Simulation summary

3C-elemental silver, (001) facet, 4.0 Å film by GGA-PBEsol → E_vac − EF 4.60 eV; vs measured: work function = 4.64 eV (fcc, single crystal, (001) face)
Nb2CS2, substitutional antimony on the sulfur site (Sb_S) in a sheet, 25% Sb by DFT-LDA (remark: doubtful) → E_vac − EF 5.86 eV
osmium (space group P6_3/mmc), (10-10) facet, 9.4 Å film by GGA-PBEsol → E_vac − EF 5.14 eV; vs measured: work function = 5.34 eV (single crystal, (10-10) face)
RhCuAl4 (space group I422), (100) facet, 6.0 Å film by GGA-PBEsol → E_vac − EF 4.30 eV
NiAs-type iron(II) selenide, (11-20) facet, 5.7 Å film by DFT-LDA → E_vac − EF 4.96 eV; vs measured: FeSe (P4/nmm): work function = 5.05 eV (on the (001) face, by laser photoemission, on a cleaved crystal)
PdPtSbI (space group P3m1), (11-20) facet, 8.5 Å film by GGA-PBE → E_vac − EF 4.60 eV
BiInTe3 (space group C2/m), two-dimensional crystal, 1 layer by PBE+D3(BJ) → E_vac − EF 5.34 eV
Sb2SeTe2 (space group Pm), (010) surface, 6.3 Å film by rSCAN → E_vac − EF 4.51 eV
WMoN2 (space group Imm2), (100) surface, 5.7 Å film by r²SCAN+rVV10 → E_vac − EF 4.60 eV
ZrTiTe4 (space group P2/m), sheet, 2 layers by vdW-DF-cx → E_vac − EF 4.93 eV
indium, (111)-oriented slab, about 9 Å thick, with Ag for the outermost In by revPBE → E_vac − EF 3.90 eV
NiAl, (11-20) film, about 8 Å thick ({110} on the underlying cubic axes) by rev-vdW-DF2 → E_vac − EF 4.50 eV
B2 cobalt aluminide (space group Pm-3m), (110) facet, 12.1 Å film by GGA-PBE → E_vac − EF 4.87 eV
HfZrZn (space group I4mm), (110) facet, 6.8 Å film by GGA-PBE → E_vac − EF 4.17 eV
TiNiSi4 (space group R-3m), (11-20) facet, 7.3 Å film by RPBE → E_vac − EF 4.29 eV
Ir2Cu (space group I4/mcm), (101) facet, 3.5 Å film by RPBE → E_vac − EF 4.54 eV
Pb3Si2C3, neutral vacant carbon site (Va_C) (site 1 of 3) in a sheet, 32-atom cell by GGA-PBEsol (remark: doubtful) → E_vac − EF 4.16 eV
dinickel germanide (space group P6_3/mmc), (11-20) facet, 6.0 Å film by GGA-PBEsol → E_vac − EF 4.91 eV
MnP-type nickel monosilicide (space group Pnma), (100) facet, 7.7 Å film by GGA-PBEsol → E_vac − EF 4.88 eV; vs measured: NiSi (Pnma): work function = 4.84 eV (approximate value)
Ni3In2Bi2 (space group C2/m), (001) surface, 5.1 Å film by GGA-PBEsol → E_vac − EF 4.21 eV
VWSi4 (space group Cmmm), (010) facet, 7.8 Å film by GGA-PBE → E_vac − EF 4.36 eV
HfTaTe4 (space group P2/m), two-dimensional crystal, 2 layers by DFT-LDA → E_vac − EF 4.77 eV
PdPt5Ge3 (space group Amm2), (010) facet, 17.6 Å film by GGA-PBEsol → E_vac − EF 5.13 eV
PtNiSi2 (space group Pmn2_1), (100) facet, 14.0 Å film by revPBE → E_vac − EF 4.63 eV